At the rev-vdW-DF2 level, PbBiO2Cl (Cmcm) shows a theoretical smallest valence-to-conduction band separation at the same k-point of 2.08 eV. Experiment gives it an optical gap of 2.45 eV (at an unstated temperature, by diffuse reflectance, on a powder). According to MS2, SrMg3SiN4 (I41/a, tetragonal) has a theoretical smallest valence-to-conduction band separation at the same k-point of 3.13 eV.